Simulation summary

1. SrZrAg$_{2}$ intermetallic (space group P4/mmm, no. 123): PBEsol V/N 23.3 Å3/atom
2. Ba$_{6}$SnGeO$_{2}$ (space group Fm$\bar{3}$m, no. 225): LDA V/N 29.9 Å3/atom
3. hexagonal WSi2 (space group P6222), +0.5% uniaxial strain along [1-100]: r²SCAN V/N 13.4 Å3/atom [measured: unstrained WSi2 (I4/mmm): volume = 13.48 Å³/atom (diffraction)]
4. BaLaNO (space group R3m), +1.5% biaxial strain in the (10-10) plane: AM05 V/N 19.9 Å3/atom
5. HgPbS2 (space group P-4m2): N12 V/N 30.2 Å3/atom
6. Ti$_{2}$TaAl$_{3}$ intermetallic (space group P2/m, no. 10): AM05 V/N 15.9 Å3/atom
7. Cs2AuF (space group Cmcm): HSE06 V/N 36.0 Å3/atom
8. La$_{2}$TeSeF$_{2}$ (space group Amm2, no. 38): r²SCAN V/N 22.9 Å3/atom
9. Ca2SrBr6 (space group P-62m): PET-MAD-S 1.6 (machine-learned potential) V/N 28.5 Å3/atom
10. Ta$_{3}$AgAu$_{2}$ intermetallic (space group C2/m, no. 12): vdW-DF-cx V/N 17.0 Å3/atom
11. In$_{3}$Al$_{2}$N$_{2}$As$_{3}$ (space group R3m, no. 160): r²SCAN V/N 20.6 Å3/atom
12. Cu$_{3}$AuSn$_{2}$ intermetallic (space group P$\bar{3}$m1, no. 164): AM05 V/N 16.1 Å3/atom